Computed values

1. triclinic Mg11BeSi12As24 (P1): r²SCANh cell volume per atom 22.9 Å³ per atom
2. La6Ce3N10 (Cm): r2SCAN cell volume per atom 17.5 Å³ per atom
3. trigonal Cs4Mo4(TeO4)(SO4)7 (P3): r²SCAN+U cell volume per atom 16.4 Å³ per atom
4. trigonal NaLi5Cu3Sn3 (P3m1): r2SCAN cell volume per atom 16.4 Å³ per atom
5. Ba4AgGa5Se12 (P-4): r²SCAN+rVV10 cell volume per atom 27.8 Å³ per atom
6. orthorhombic RuIr4Pd2Hg2CdGa6 (Pmm2): r2SCAN cell volume per atom 15.6 Å³ per atom
7. rhombohedral MnFeCo2Al4 (R-3m): r2SCAN cell volume per atom 12.0 Å³ per atom
8. tetragonal SrPbBi2 (P4/mmm): r²SCAN+rVV10 cell volume per atom 31.6 Å³ per atom
9. Ra6Pt2Se (C2/m): r2SCAN cell volume per atom 51.7 Å³ per atom
10. AcNb3O9 (Pna21): r2SCAN cell volume per atom 12.5 Å³ per atom
11. monoclinic Ni15O14 (C2/m): r2SCAN cell volume per atom 9.2 Å³ per atom
12. trigonal Hf5Tl2B8 (P-3m1): r2SCAN cell volume per atom 12.7 Å³ per atom
13. scheelite-type LuVO4: r2SCAN cell volume per atom 11.3 Å³ per atom [expt.: LuVO4 (I41/amd): volume 12.80 Å³/atom (298 K, diffraction)]
14. ZrTaS (P4/nmm): r²SCAN+rVV10 cell volume per atom 18.2 Å³ per atom
15. orthorhombic BiCu3S3 (P2_12_12_1): r2SCAN cell volume per atom 19.2 Å³ per atom [expt.: volume 19.26 Å³/atom (diffraction)]
16. monoclinic BeIn2SiO6 (P2_1/c): r2SCAN cell volume per atom 10.8 Å³ per atom
17. tetragonal K2InAlSe4 (I-42m): r²SCAN+rVV10 cell volume per atom 26.8 Å³ per atom
18. tetragonal NiPt3Si2 (P-4m2): r2SCAN cell volume per atom 13.8 Å³ per atom
19. tetragonal Ni4ZnGa3Pb (P4/nmm): PBEsol cell volume per atom 13.7 Å³ per atom
20. K2Pt (I4/mcm): r²SCAN+rVV10 cell volume per atom 31.0 Å³ per atom
21. monoclinic Pb6Nb5Se16 (Cm), nonmagnetic calculation: r²SCAN+rVV10 cell volume per atom 24.8 Å³ per atom
22. monoclinic Hf3TiGe7TcF32 (Cm): optB88-vdW cell volume per atom 15.3 Å³ per atom
23. NaCl-type LaTe: r2SCAN cell volume per atom 34.2 Å³ per atom [expt.: volume 33.11 Å³/atom (diffraction)]
24. tulameenite (FePt2Cu): r2SCAN cell volume per atom 13.7 Å³ per atom
25. rhombohedral BaSr(CN2)2 (R-3m): HSEsol cell volume per atom 18.3 Å³ per atom
26. orthorhombic CaMg14CoO16 (Pmmm): r²SCAN+U cell volume per atom 9.7 Å³ per atom
27. rhombohedral TlCuZn12S14 (R3): r²SCANh cell volume per atom 19.9 Å³ per atom
28. rhombohedral Tl3CaHgTa3O14 (R-3m): r²SCAN+rVV10 cell volume per atom 13.1 Å³ per atom
29. Ag2AlBSe4 (I-4): r2SCAN cell volume per atom 21.8 Å³ per atom
30. rhombohedral Ba4Zn4Ge19 (R3c): SCAN cell volume per atom 23.0 Å³ per atom
31. rock-salt SrTe: r²SCAN+rVV10 cell volume per atom 37.0 Å³ per atom
32. AlPaCl8 (I-4): r2SCAN cell volume per atom 29.3 Å³ per atom